Crystal  Symmetry  Case  Method  Remark  Result  experimental value
beta-UO3  P21  -  DFT-PBE  -  ΔH_f -3.0 eV/atom  formation enthalpy -1225 kJ/mol, or -3.174 eV/atom (β, 298 K)
CdCl2-type CoCl2  -  -  DFT-HSE06  -  a-axis length 3.583 Å; unit cell dimension c 19.804 Å  a = 3.54 Å (CdCl2 type)
chalcopyrite ZnSiP2  I-42d  on the r2SCAN structure  r2SCAN with independent particles and r2SCAN's gap  at long wavelengths  index of refraction 3.13; birefringence Δn 0.0133  refractive index 3.06 (at 900 nm, in the basal plane, 300 K), size of the birefringence 0.0065 (at 2066 nm, 77 K)
Rb3Ti3O20P5  Pca21  -  DFT-PBEsol  -  a-axis length 18.379 Å; b lattice parameter 6.317 Å; unit cell dimension c 14.859 Å  a = 18.297, b = 6.304, c = 14.794 Å (orthorhombic, single crystal, 296.15 K, single-crystal XRD, on the paper's own axes)